Simulation summary

* LaNiO2 (P4/mmm, No. 123): HSE06+D3 (remark: in its own antiferromagnetic order) net magnetic moment 0.0 μB/atom
* CoP (Pnma): vdW-DF-cx net magnetic moment 0.0 μB/atom
* Ni2HfGa (Fm-3m): PBE+D3 net magnetic moment 0.0 μB/atom
* Sc5Sn3 (P63/mcm): PBE0 net magnetic moment 0.0 μB/atom
* szomolnokite (FeSO4·H2O) (C2/c, No. 15): LAK (remark: in its own antiferromagnetic order) net magnetic moment 0.0 μB/atom
* L12 ScPt3 (Pm-3m): r²SCANh net magnetic moment 0.1 μB/atom
* B2 IrZr: DFT-PBE net magnetic moment 0.0 μB/atom
* dinickel orthosilicate spinel: RPBE (remark: in its own antiferromagnetic order) net magnetic moment 0.0 μB/atom
* Rh3Th7 (P6_3mc, No. 186): RPBE net magnetic moment 0.0 μB/atom
* Ge3Nb5 (I4/mcm, No. 140): r²SCAN+D4 net magnetic moment 0.0 μB/atom
* GdPt (Pnma): BEEF-vdW net magnetic moment 3.6 μB/atom; vs experiment: net moment = 3.35 μB/atom (at 4.2 K, from the spontaneous magnetisation)
* I5LaO16V (P2_1/c, No. 14): revPBE+D3 net magnetic moment 0.0 μB/atom
* Ba3Cr2O8 (R-3m): DFT-r2SCAN (remark: in its own antiferromagnetic order) net magnetic moment 0.0 μB/atom
* BaMnO3 (P63mc): optB88-vdW (remark: in its own antiferromagnetic order) net magnetic moment 0.0 μB/atom
* chromite (FeCr2O4): revPBE+D3 (remark: D3 may have made this false) net magnetic moment 0.1 μB/atom; vs experiment: saturation moment per atom = 0.11 μB (spinel)
* MnGa4 (Im-3m): optB88-vdW (remark: in its own antiferromagnetic order) net magnetic moment 0.0 μB/atom